AsMg14Si [No. 38] / SevenNet-l3i5 (machine-learned potential) / modulus of rigidity (Hill average) 7.92 GPa / E_Hill 22.05 GPa / Poisson's ratio ν_H in the Hill approximation 0.392 / isotropic aggregate V_P 4.603 km/s / polycrystalline shear wave velocity 1.944 km/s / elastic-constant Debye temperature T_D 233.8 K
C2HfSi [No. 160] / PET-OMAD-S (machine-learned potential) / modulus of rigidity (Hill average) 54.59 GPa / E_Hill 147.6 GPa / elastic constant C11 285.0 GPa / elastic constant C12 94.32 GPa / elastic constant C13 100.5 GPa / elastic constant C33 334.7 GPa
rock-salt sodium fluoride / MACE-MPA-0+D3(BJ) (machine-learned potential) / modulus of rigidity (Hill average) 26.95 GPa / E_Hill 64.01 GPa / elastic constant C11 84.33 GPa / elastic constant C12 9.02 GPa / elastic constant C44 21.50 GPa / Poisson's ratio ν_H in the Hill approximation 0.187 [experiment: shear modulus 31 GPa (rocksalt), Young's modulus 77 GPa (cubic, polycrystal, 293 K), C11 97 GPa (295 K), C12 24 GPa (single crystal, 298 K, adiabatic), C44 28.1 GPa (295 K), Poisson's ratio 0.24 (single crystal, 300 K, isotropic average of handbook single-crystal elastic constants)]
perovskite KMgF3 [Pm-3m] / SevenNet-l3i5 (machine-learned potential) / modulus of rigidity (Hill average) 42.95 GPa / E_Hill 106.0 GPa / elastic constant C11 123.5 GPa / elastic constant C12 37.67 GPa / elastic constant C44 42.99 GPa / Poisson's ratio ν_H in the Hill approximation 0.234 [experiment: shear modulus 48.86 GPa (cubic perovskite, 298 K, Hill average of single-crystal elastic constants, ultrasonic pulse), C11 138 GPa, C12 44.1 GPa (298 K, ultrasonic pulse superposition), C44 49.83 GPa, Poisson's ratio 0.234 (perovskite, single crystal, 298 K, Hill average of single-crystal constants, ultrasonic pulse)]